DFT results

At the GGA-PBE level, BaSrTi<sub>2</sub>O<sub>6</sub> (BST50) (I4mm, tetragonal) shows an average electron effective mass of 0.64 mₑ.
According to GGA-PBEsol, LaZn (Pm-3m) has a unit-cell edge length a of 3.690 Å, a ρ<sub>calc</sub> of 6.752 g cm⁻³ and a mean nearest-neighbour (NN) spacing of 3.196 Å. In the lab, it shows a = 3.75 Å (B2 (CsCl type)).
At the PBE+D3(BJ) level, Ti2SSeTe2 (P3m1) shows a N(E) within ~0.4 eV of E<sub>F</sub> of 0.456 states/eV per atom.
According to r2SCAN+rVV10, PbSi4C3Ge2 (R3m) (at 4 GPa) has a volumetric strain of -3.846 %.
At the vdW-DF-C09 level, MoSeTe (Pm, monoclinic) shows a hole effective mass (harmonic mean over directions) of 1.714 mₑ.
At the r²SCAN level, Al4P3Sb (R3m) (-2% uniaxial strain along [0001]) shows a calculated direct band gap of 1.005 eV.
According to GGA-PBEsol, perovskite MgGeO3 (Pnma) (remark: without LO-TO splitting) has a highest Γ-point phonon frequency of 738 cm-1. As measured, MgGeO3 (R-3) has a highest zone-centre phonon of 719 cm⁻¹ (powder, 293 K, Raman spectroscopy).
According to PBE+D3, AgGaO<sub>2</sub> (silver gallium oxide) (P3m1, trigonal) (remark: doubtful) has a N(E) within ~0.2 eV of E<sub>F</sub> of 0.153 states/eV per atom.